With PW91, we obtain for the titanium tin hafnium oxide TiSn2HfO8 (space group P-1, No. 2) a mean electron mass of 1.03 electron masses.
With DFT-r2SCAN, we obtain for forsterite (magnesium orthosilicate) a longest distance from Mg to its first shell of neighbours of 2.202 Å.
Calculations on Co2P (space group Pnma) (-1.2% biaxial strain in the (100) plane) with PET-OMat-S (machine-learned potential) yield an energy relative to the unstrained cell of 3.386 meV/atom and a mean in-plane stress, positive in tension of -4.269 GPa.
Calculations on GeBiSbTe4 (space group C2/m) with MACE-MPA-0 (machine-learned potential) yield a volume of 31.3 Å³ per atom.
With DFT-PBEsol, we obtain for Ge4Si3 (space group R3m, No. 160) (ε_biax = -1.2% in the (0001) plane) (remark: doubtful: the gap is so narrow that the bands may be inverted) a mean electron mass of 0.25 electron masses.
With DFT-PBEsol, we obtain for In3P2As (space group Imm2, No. 44) an energy of formation of -0.20 eV per atom.
Calculations on Cd2SeTe (space group P-4m2, No. 115) (ε_biax = -1.6% in the (001) plane) with PBE+SOC (remark: without LO-TO splitting) yield a top optical phonon of 168 cm⁻¹.
Calculations on CdHgSeTe (space group Pmm2) with PET-OMAD-S (machine-learned potential) yield an energy relative to the I-4m2 structure of -4.20 meV/atom.
Calculations on TaSbO5 (space group Pm, No. 6) with DFT-PBEsol yield a mean electron mass of 0.47 electron masses.
With optB88-vdW, we obtain for the Cu-Rh-Pt compound Cu2RhPt (space group P3m1, No. 156) (remark: doubtful: it includes the strain energy of another functional's geometry) an energy of formation of 0.04 eV per atom.
Calculations on the Mo-Pt-Co compound Mo2PtCo (space group P3m1, No. 156) with DFT-r2SCAN yield a density of states within about 0.2 eV of the Fermi level of 0.849 states/eV per atom, a mean Fermi velocity of 3.843 10⁵ m/s, a spin polarisation near the Fermi level of -1.81 % and a largest spin moment on one atom of 1.732 μB.
With rev-vdW-DF2, we obtain for the platinum palladium silicide PtPdSi2 (space group Pmc21, No. 26) a density of states within about 0.2 eV of the Fermi level of 0.245 states/eV per atom.
With DFT-PBEsol, we obtain for an atomically thin sheet of chromium tantalum sulfide CrTaS4 (remark: not the ground state) a work function of 5.57 eV.
With DFT-PBEsol, we obtain for Sr2InVO6 (space group Fm-3m) (+2.25% shear strain between [110] and [001]) (remark: doubtful) a mean electron mass of 2.08 electron masses.
With DFT-PBE, we obtain for an atomically thin sheet of B2PN (uniaxial strain εxx = -1.6%, x ∥ shortest lattice vector) an ionization potential of 4.60 eV.
Calculations on the Ir-Ni-Cu compound IrNiCu2 (space group Cm, No. 8) with DFT-PBEsol yield an energy of formation of 0.10 eV per atom.
In experiments on GeMn2O4 (olivine, Pnma), the bulk modulus is 123 GPa (powder, 300 K, high-pressure synchrotron x-ray diffraction). With SevenNet-l3i5 (machine-learned potential), we obtain for GeMn2O4 (space group Fd-3m, No. 227) (remark: not the ground state) a bulk modulus of 159 GPa.
With DFT (LDA), we obtain for the copper indium bromide CuInBr4 (space group P2/m, No. 10) a theoretical smallest direct gap of 0.269 eV.
With DFT-r2SCAN, we obtain for the rubidium lanthanum vanadium oxide RbLaVO4 (space group P4/nmm, No. 129) a net moment of 0.00 μB per atom.
Calculations on the Ta-Mo-Zn compound Ta2MoZn (space group Fm-3m, No. 225) with PET-OMAD-S (machine-learned potential) yield an energy of formation of 0.05 eV per atom.
Calculations on MnNiP2 (space group P-3m1) (on the lattice of MnNiAs2) with DFT-PBE yield a density of states within about 0.2 eV of the Fermi level of 0.616 states/eV per atom, a spin polarisation near the Fermi level of -22.12 % and a largest spin moment on one atom of 2.746 μB.
With LAK, we obtain for the strontium scandium niobium oxide Sr2ScNbO6 (space group I4/m, No. 87) (+3% [100] uniaxial strain, lateral dimensions fixed) an energy relative to the unstrained cell of 9.011 meV/atom and a uniaxial stress, positive in tension of 7.406 GPa.
Calculations on the Ti-Nb-Al compound TiNbAl6 (space group Cmmm, No. 65) with AM05 (remark: doubtful: it includes the strain energy of another functional's geometry) yield an energy of formation of -0.42 eV per atom.
With DFT (LDA), we obtain for KHgCO3F (space group P-6m2) a density of states within about 0.2 eV of the Fermi level of 0.045 states/eV per atom.